* monoclinic YSnF7 in P21/m: DFT (PBE) volume 16 Å³/atom; vs experiment: YSnF7 (P21): volume 14.43 Å³/atom (293 K, diffraction)
* tetragonal PbIF7 in P-421m: DFT (PBE) density 4.40 g/cm³, energy above competing phases 48 meV/atom, cohesive energy 3.17 eV/atom
* orthorhombic AuBrF in Ibam: r²SCAN+rVV10 energy of formation -0.6 eV/atom
* S2O3Cl4 in P1: rev-vdW-DF2 energy of formation -0.7 eV/atom
* orthorhombic KNiO2 in Pmmn: r²SCAN+rVV10 energy of formation -1.2 eV/atom
* greenockite (CdS): r2SCAN meta-GGA volume 25 Å³/atom; vs experiment: volume 25.12 Å³/atom (diffraction)
* orthorhombic NaV2O4 in Ama2, element: Na: r²SCAN+U mean voltage of taking out all its Na 3.10 V
* tetragonal LiLaVO4 in P4/nmm: r²SCAN+U volume 12 Å³/atom
* rhombohedral Lu2Y2Pu in R-3m: DFT (PBE) volume 30 Å³/atom
* TmBe2Ge2 in I4/mmm: r2SCAN meta-GGA density 7.18 g/cm³, states at Fermi level 0.298 per eV per atom
* hexagonal LiBaSb in P63/mmc: r2SCAN meta-GGA volume 32 Å³/atom; vs experiment: volume 31.22 Å³/atom (293 K, diffraction)
* tetragonal Be3P2 in P42/nmc: diffusion Monte Carlo on cohesion (with LDA's fixed nodes) cohesive energy by diffusion Monte Carlo 3.65 eV per atom